First-principles data

formula	symmetry	case	method	remark	result	lab value
Sn3Br2I4	P-3m1	-	r²SCAN+rVV10	-	m_h* (harmonic average over directions) 3.171 m_e	-
Al2SiO5	Pnnm	at 8 GPa	r2SCAN	-	m_h* (harmonic average over directions) 3.251 m_e; median optical transition energy 14.41 eV	-
Lu2SSe2	Immm	-	r2SCAN	-	m_h* (harmonic average over directions) 0.381 m_e	-
HfSn3S6Se2	C2	-	PBEsol	doubtful: the gap is so narrow that the bands may be inverted	m_h* (harmonic average over directions) 0.513 m_e	-
ZnN6	C2	-	r2SCAN	-	m_h* (harmonic average over directions) 1.701 m_e	-
BaHOBr	P63mc	in the unit cell of SrHOBr	TASK	doubtful	m_h* (harmonic average over directions) 3.058 m_e	-
Zr4Fe2Pt2SbAs3	C2	-4.5% biaxial strain in the (100) plane	PBEsol	-	m_h* (harmonic average over directions) 1.562 m_e; strain energy E_s 65.32 meV/atom; mean in-plane stress σ_∥ (positive = tensile) -13.22 GPa	-
KClF6	R-3m	+0.8% (11-20) biaxial strain	PBEsol	doubtful	m_h* (harmonic average over directions) 4.599 m_e	-
In3Y4BN8	P3m1	at a pressure of 5 GPa	LAK	-	m_h* (harmonic average over directions) 4.871 m_e	-
2H delafossite CuAlO2	-	-	PBEsol	doubtful	m_h* (harmonic average over directions) 4.953 m_e	CuAlO2 (delafossite 3R, R-3m): hole mass = 0.6 m_e (single crystal, in the basal plane, 300 K, ARPES)
ordered CaCd0.5Zn0.5OS	P3m1	-	r²SCAN+rVV10	-	m_h* (harmonic average over directions) 0.624 m_e; isotropic shear modulus μ (Hill approximation) 34.33 GPa; E_VRH 89.79 GPa; elastic stiffness c11 129.4 GPa; elastic stiffness c12 56.46 GPa	-
AgZnGaS3	Cm	-	r2SCAN	doubtful	m_h* (harmonic average over directions) 1.135 m_e	-